Calculated properties

trigonal LuSc2Se6 (P-3m1, No. 164); r2SCAN+rVV10; transparency bandwidth above the lowest plasmon energy: 0.00 eV; hyperbolic window width ΔE: 0.08 eV; CIELAB chroma: 3; lightness in CIE L*a*b* colour space: 59; colour coordinate a*: -2; b* component in CIE L*a*b* color space: 3
rhombohedral NiCr2GeO6 (R3, No. 146), temperature: 300; Boltzmann equation in r2SCAN+U; r2SCAN+U BTE mode-averaged phonon linewidth normalized by frequency at room temperature: 0.86 %; κC/(κP + κC) at room temperature (r2SCAN+U phonon BTE): 1.01 %
monoclinic Li2BiSbSe4 (P2/m, No. 10), carriers: holes, per-atom: 0.1; DFT (r2SCAN); superconducting Tc at 0.1 holes/atom (r2SCAN): 12.2 K; anisotropic Tc at a doping of 0.1 holes per atom (r2SCAN): 12.6 K; EPC constant λ at a p-type doping level of 0.1 holes/atom (r2SCAN): 1.81; ω_log (r2SCAN, 0.1 holes/atom): 6.9 meV
trigonal Nb6V4O11 (P-3m1, No. 164); r2SCAN+U; volume: 11.3 Å3/atom
trigonal Cs4PrDy2BiSeS7(01-11) (P3m1, No. 156); DFT (r2SCAN); γ_surf: 0.44 J/m^2
rhombohedral Mn7Fe2S8 (R-3m, No. 166); DFT (r2SCAN); bulk elastic modulus: 54 GPa
monoclinic AuSe (C2/m, No. 12); r2SCAN with spin-orbit coupling; E_inv (r2SCAN, negative for inverted bands): 1.31 eV
pyrite-type FeSe2, temperature: 300; DFT (r2SCAN); κph ∥ c (300 K, BTE, r2SCAN): 19.60 W/(m·K); r2SCAN gain in phonon thermal conductivity at room temperature with all elements monoisotopic: 20.5 % [measured: FeSe2 (Pnnm): thermal conductivity 7.96 W/(m K) (polycrystal, 99.7% dense, 300 K, less the electrons' part, laser flash)]